Simulation summary

Calculations on KAgFeO2 (Cccm) with PBE+U yield a volume per atom of 17.1 Å³/atom. With PBEsol, we obtain for zinc-blende hafnium(IV) carbide a volume per atom of 15.6 Å³/atom. In experiments on unstrained BaTiO3 (Pm-3m), the volume is 12.89 Å³/atom (diffraction). With PET-MAD-S 1.6 (machine-learned potential), we obtain for cubic BaTiO3 (Pm-3m) (+0.5% uniaxial strain along [110]) a volume per atom of 12.8 Å³/atom. Calculations on AgPbAs (P42/mmc) (pressurized to 1.5 GPa) with PBEsol yield a volume per atom of 26.5 Å³/atom. Calculations on CaBaH4 (P-6m2) with PBE+D3(BJ) yield a volume per atom of 14.1 Å³/atom. Calculations on PbGe3 (P3m1) with PBE+D3(BJ) yield a volume per atom of 27.6 Å³/atom. Calculations on W3MoO12 (I4mm) (+1% biaxial strain in the (001) plane) with PET-OMAD-S (machine-learned potential) yield a volume per atom of 14.1 Å³/atom. Calculations on Hg4SSe3 (P3m1) (+2.4% isotropic strain within the (0001) plane) with PET-OMAD-S (machine-learned potential) yield a volume per atom of 28.7 Å³/atom. Calculations on tungsten(VI) sulfide (Pm-3m) with PBE yield a volume per atom of 25.7 Å³/atom. Experimentally, Sb (R-3m) has a volume of 29.99 Å³/atom (78 K, diffraction). Calculations on rhombohedral Sb (R-3m) with MS2 yield a volume per atom of 29.3 Å³/atom. With PET-MAD-S 1.6 (machine-learned potential), we obtain for GeSi2C2 (R3m) (+0.8% biaxial strain in the (0001) plane) a volume per atom of 12.6 Å³/atom. When unstrained SiO2 (Fd-3m) is measured, the volume is 15.04 Å³/atom (diffraction). With PET-OMAD-S+D3(BJ) (machine-learned potential), we obtain for silicon(IV) oxide (Fd-3m) (under uniaxial strain of +1.2% in the [111] direction) a volume per atom of 17.1 Å³/atom. Calculations on Mg3Si (P63/m) with PET-OMat-S (machine-learned potential) yield a volume per atom of 20.8 Å³/atom. Calculations on Ni2Cu5 (C2/m) (+2.4% isotropic strain within the (001) plane) with EAM (force field) yield a volume per atom of 11.9 Å³/atom. Calculations on Ba4CoMoO8 (Cmmm) with PBE+U yield a volume per atom of 16.1 Å³/atom. Calculations on ScZnTlC2 (P-4m2) with rev-vdW-DF2 yield a volume per atom of 16.9 Å³/atom. Calculations on CsCdClI2 (Pmmm) with PBE yield a volume per atom of 39.3 Å³/atom. Calculations on TiGeC2 (P63mc) (+0.8% isotropic strain within the (0001) plane) with PBEsol yield a volume per atom of 12.8 Å³/atom. Calculations on In2Ga3Al3N8 (Pm) (ordered Pm structure with 43% unlike-atom pairs) with PBEsol yield a volume per atom of 12.0 Å³/atom. In experiments on ZnGeN2 (Pna21) at ambient pressure, the volume is 11.40 Å³/atom (diffraction). With PBEsol, we obtain for zinc germanium dinitride (R3m) (pressurized to 12 GPa) a volume per atom of 10.8 Å³/atom. When AgNbO3 (Pbcm) is measured, the volume is 12.15 Å³/atom (292 K, diffraction). With MACE-MPA-0 (machine-learned potential), we obtain for T-phase silver metaniobate a volume per atom of 12.7 Å³/atom. Calculations on HgSiN2 (P3m1) (pressurized to 10 GPa) with PET-MAD-S 1.6 (machine-learned potential) yield a volume per atom of 11.6 Å³/atom. Calculations on NiAu (C2/m) (-3% isotropic strain within the (100) plane) with EAM (force field) yield a volume per atom of 13.5 Å³/atom. In the lab, unstrained CoSe2 (Pa-3) shows a volume of 16.76 Å³/atom (diffraction). Calculations on pyrite-type cobalt diselenide (under uniaxial strain of -1% in the [111] direction) with PBE yield a volume per atom of 16.7 Å³/atom.